Crystal  Symmetry  Case  Method  Remark  Result  experiment
ordered Mg0.5Cd0.5SnO3  R3  neutral missing Sn atom (v_Sn) (site 2 of 2), 40-atom supercell, referenced to the pure elements  r2SCAN meta-GGA  doubtful: it includes the strain energy of another functional's geometry  formation energy 11.57 eV  -
(100)-oriented ordered GaP0.2As0.4Sb0.4 surface  Imm2  slab thickness = 8.3 Å  DFT (PBE)  -  mean distance to the closest neighbouring atom 2.476 Å; separation of the film's two opposite outermost atomic planes 7.183 Å; minimum distance between any two atoms 2.355 Å  -
ScBi2GaO6  R3  Pb replacing Bi (Pb_Bi) (site 1 of 2), 1 of 8 replaced  DFT (PBEsol)  -  lattice parameter a 5.608 Å; c-axis length 14.02 Å; average distance from the impurity site to the 6 nearest atoms 2.422 Å; volume change per atom -0.257 %  -
(001)-oriented FeSi-type osmium monosilicide surface  P213  slab thickness = 7.2 Å  DFT (PBE)  -  workfunction 4.86 eV  -
NaLiVBiO6  R3  -  AM05  doubtful  electron effective mass 0.68 m₀  -
trichromium silicide (Cr3Si)  Pm-3n  -  SCAN  -  N(E) within ~0.4 eV of EF 0.642 states/eV per atom  -
(11-20)-oriented HfWC surface  P3m1  slab thickness = 7.7 Å  DFT (PBEsol)  -  mean distance to the closest neighbouring atom 2.100 Å; separation of the film's two opposite outermost atomic planes 6.284 Å; minimum distance between any two atoms 1.991 Å  -
(100)-oriented TiVO4 surface  Cmmm  slab thickness = 9.8 Å  PW91  -  N(E) within ~0.2 eV of EF 0.323 states/eV per atom; electron spin polarization in an energy window around EF 98.88 %; largest atomic spin magnetic moment 1.005 μB  -
ordered Ge2.5Sn0.5N4  Pm  -  HSE06 hybrid DFT  -  calculated maximum gap around the Fermi energy 2.716 eV; calculated gap between the highest occupied and lowest unoccupied levels 2.716 eV  -
ordered Sn0.25Ge0.25Si0.5O2  P1  -  MACE-MPA-0+D3(BJ) (machine-learned potential)  -  Voigt–Reuss–Hill shear modulus 22.51 GPa; VRH Young's modulus 45.57 GPa; Γ-point frequency of the computational cell's topmost phonon branch 1105 cm-1; Hill-averaged Poisson ratio 0.012; polycrystalline longitudinal sound velocity 3.662 km s⁻¹; polycrystalline transverse sound velocity 2.573 km s⁻¹  -
ZrSiO4  I41/amd  -  PET-OMAD-S (machine-learned potential)  -  volume 10.9 Å^3/atom  volume 10.88 Å³/atom (diffraction)
(10-10)-oriented PdAuSn2 surface  P-3m1  slab thickness = 11.0 Å  DFT (PBE)  -  N(E) within ~0.2 eV of EF 0.524 states/eV per atom  -